DFT results

PBE predicts that a 2D sheet of tin selenide (isotropic in-plane strain of +0.75%) has an ionisation energy of 4.3 eV.
PBE gives Ga2BAs3 (space group No. 156) ((10-10)-plane biaxial strain: +3.6%) an E(ε) − E(0) of 24.93 meV per atom and an average in-plane normal stress (+ tensile, − compressive) of 5.208 GPa.
GFN1-xTB (tight binding) predicts that W3MoS6Se2 (space group No. 156) has a directional harmonic mean hole mass ⟨1/mh*⟩⁻¹ of 0.724 m_e.
LDA gives SiGe (space group No. 44) (-1.5% biaxial (001) strain at constant perpendicular cell length) an E(ε) − E(0) of 6.058 meV per atom and an average in-plane normal stress (+ tensile, − compressive) of -3.071 GPa.
r2SCAN gives gray tin (tin) ((001)-plane biaxial strain: -0.75%) a D(E) averaged from about 0.2 eV below to about 0.2 eV above EF of 0.029 states/eV per atom, an E(ε) − E(0) of 0.875 meV per atom and an average in-plane normal stress (+ tensile, − compressive) of -0.524 GPa.
PBE+U predicts that alpha-ferrous sulfate (+1.2% [100] uniaxial strain) has a net spin moment of 0.7 Bohr magnetons per atom.
HSE03 gives Bi2RuFeO6 (space group No. 12) (pressure: 3 GPa) a highest spin moment of any atom of 4.181 μ_B.
rev-vdW-DF2 predicts that BiTaAs2Cl2 (space group No. 187) has a D(E) averaged from about 0.2 eV below to about 0.2 eV above EF of 0.516 states/eV per atom.
PBEsol predicts that 4H-carbon has a theoretical density of 3.541 g/cm^3, an avg. NN distance rNN of 1.538 angstrom, a cell length a of 2.508 angstrom, a c-axis length of 8.273 angstrom and an average of the 4 shortest interatomic distances from the C site of 1.541 angstrom. Experiment gives C (hex, P63/mmc) a density of 2.26 g/cm³.
PET-MAD-S 1.6+D3(BJ) (machine-learned potential) predicts that PtS2 (space group P-3m1) (-1.6% uniaxial strain along [1-100]) (remark: doubtful: it relaxed to a cell whose proportions differ from the given one's by over 8%) has a min. optical phonon freq. at Γ (imag. as negative) of 302.5 cm^-1.
PBEsol predicts that cubic bismuth ferrite has a cell volume per atom of 11 Å³ per atom. When BiFeO3 (R3c) is measured, the volume is 12.48 Å³/atom (diffraction).
PBEsol predicts that actinium dihydride (space group No. 225) (-2.25% strain along [111], no Poisson relaxation) (remark: without LO-TO splitting) has an ω_max(Γ) of 976 cm^-1.
r2SCAN predicts that HfZrGe2O8 (space group No. 82) has an average electron effective mass of 0.92 m_e.
PBEsol gives K2TaSbO6 (space group No. 123) a ΔEf of -2.2 eV atom⁻¹.
HSE06@PBE predicts that BaMg2Bi2 (space group No. 164) has a calculated band-gap energy of 1.1 eV.
PET-OMat-S (machine-learned potential) predicts that RuCoTiSi6 (space group No. 107) has a bulk elastic modulus of 144 GPa.
PET-OMat-S (machine-learned potential) gives CuCo6Ni5 (space group P3m1) a bulk elastic modulus of 171 GPa.
LDA gives Er2CuAl3 (space group No. 166) (-1.6% [0001] uniaxial strain) a cell length a of 5.440 angstrom, a c-axis length of 12.47 angstrom, a theoretical density of 7.464 g/cm^3, an avg. NN distance rNN of 2.746 angstrom, a minimum distance from Cu to its nearest neighbors of 2.606 angstrom and a maximum first-shell Cu–neighbour separation r_max of 2.606 angstrom.
LAK gives SiCO4 (space group No. 4) (remark: doubtful: it includes the strain energy of another functional's geometry) a ΔEf of -1.9 eV atom⁻¹.
LDA predicts that Ag2Y (space group No. 227) has a cell volume per atom of 20 Å³ per atom.
PBEsol predicts that HgZnTe2 (space group No. 115) has a theoretical density of 6.984 g/cm^3, an avg. NN distance rNN of 2.682 angstrom, a cell length a of 4.431 angstrom, a c-axis length of 6.311 angstrom and an average of the 4 shortest interatomic distances from the Hg site of 2.802 angstrom.
LDA predicts that Sn5GeSi4 (space group No. 44) has a cell length a of 4.221 angstrom, a b of 20.98 angstrom, a c-axis length of 5.959 angstrom, a theoretical density of 4.899 g/cm^3 and an avg. NN distance rNN of 2.520 angstrom.
PBE gives GeSc2Se2Te2 (space group I-4m2) a ΔEf of -1.0 eV atom⁻¹.
PBE predicts that a 2D sheet of MgCdCl4 has a calculated smallest valence-to-conduction band gap at the same k-point of 4.417 eV.